| formula | symmetry | system | observed | method | remark | result |
|---|---|---|---|---|---|---|
| intermetallic VMoNi4 | C2/m, No. 12 | - | - | PET-OMat-S (machine-learned potential) | without LO-TO splitting | top zone-centre optical mode 284 cm⁻¹ |
| MgCd2ZnS4 (magnesium cadmium zinc sulfide) | P3m1, No. 156 | - | - | HSE06@PBE | - | computed band-gap energy 2.56 eV |
| cubic barium titanate | Pm-3m, No. 221 | - | volume = 13.61 Å³/atom (diffraction) | PBE+U | - | V/N 13.2 Å3/atom |
| ordered In0.5Ga0.5Sb | P1, No. 1 | antimony-site selenium (next to 2 Ga and 2 In), 1/18 substitution | - | PET-OMat-S+D3(BJ) (machine-learned potential) | - | substitution energy -0.51 eV |
| ordered Sn0.25Ge0.75 | R3m, No. 160 | (11-20) surface plane, 8.3-Å-thick slab passivated with hydrogen | - | r2SCAN meta-GGA | - | ionization potential 4.57 eV |
| intermetallic NaZn2Ga2 | I4/mmm, No. 139 | (100) surface plane, thickness t = 4.0 Å | - | DFT (PBEsol) | - | electronic density of states near the Fermi level (within about 0.2 eV) 0.424 states/eV per atom |
| ordered PbS0.5Se0.5 | P3m1, No. 156 | (11-20) surface plane, thickness t = 10.1 Å | - | DFT (PBEsol) | - | surface energy σ 0.15 J m⁻² |
| 2H-gold | - | substitutional indium atom, 1/36 substitution | - | DFT (PBEsol) | - | cell length a 2.871 angstrom; c 4.789 angstrom; mean dopant-site bond length (CN = 12) 2.898 angstrom; lattice volume change on a per-atom basis 0.344 % |
| Ga2Al2SbAs3 | R3m | (11-20) surface, 10.4 Å film | - | DFT (PBE) | - | average nearest-neighbor distance 2.494 angstrom; geometric slab thickness excluding atomic radii 9.349 angstrom; minimum distance between any two atoms 2.440 angstrom |
| Sb4Se3SI4 | Pm, No. 6 | - | - | r2SCAN meta-GGA | doubtful: it includes the strain energy of another functional's geometry | formation energy per atom -0.42 eV/atom |
| Li2CuAgGa4S8 | Amm2, No. 38 | - | - | PBE+D3(BJ) | doubtful: it includes the strain energy of another functional's geometry | formation energy per atom -0.85 eV/atom |
| ordered Zn0.5Cd0.5O | P-4m2, No. 115 | - | - | DFT (PBEsol) | doubtful: the cell and its end members may not have kept one structure | ZnO–CdO mixing energy (F-43m endmembers as reference) 20.78 meV per atom |
| intermetallic Mo2CuNiAl8 | P4/mmm, No. 123 | neutral antisite copper on the molybdenum sublattice (next to 8 Al and 2 Cu), 24-atom cell, μ_i = μ_i(pure element) | - | PET-OMat-S (machine-learned potential) | - | ΔE_f 1.68 eV |
| ordered Ge0.5Si4.5C | P1, No. 1 | neutral carbon vacancy (site 1 of 2), 24-atom cell, μ_i = μ_i(pure element) | - | r2SCAN+SOC | doubtful: it includes the strain energy of another functional's geometry | ΔE_f 0.72 eV |
| NaLaO2 | R-3m | (11-20) surface, 7.2 Å film | - | PBE+D3(BJ) | - | ionization potential 3.65 eV |
| Zn3GeO4 | R3m, No. 160 | (11-20) surface plane, thickness t = 8.5 Å | - | DFT (PBE) | - | ionization potential 5.52 eV |